According to PBEsol+D3(BJ), silica (SiO2) [P6_322, No. 182] (remark: without LO-TO splitting) has a highest optical phonon frequency at Γ of 1261 cm⁻¹. Measurements on SiO2 (rutile (stishovite), P42/mnm) find a highest zone-centre phonon of 967 cm⁻¹ (Raman scattering).
At the DFT-PBE level, indium nitride (InN) (+2.4% biaxial strain in the (0001) plane) (remark: without LO-TO splitting) shows a highest optical phonon frequency at Γ of 519 cm⁻¹. Measurements on InN (F-43m) find a highest zone-centre phonon of 457 cm⁻¹ (film, Raman scattering).
At the DFT-PBE level, Al2 La1 O6 Sc1 [I-42m, No. 121] (remark: without LO-TO splitting) shows a highest optical phonon frequency at Γ of 746 cm⁻¹.
At the DFT (LDA) level, Ga1 In1 P1 Sb1 [P3m1, No. 156] (+2.4% biaxial strain in the (0001) plane) (remark: without LO-TO splitting) shows a highest optical phonon frequency at Γ of 329 cm⁻¹.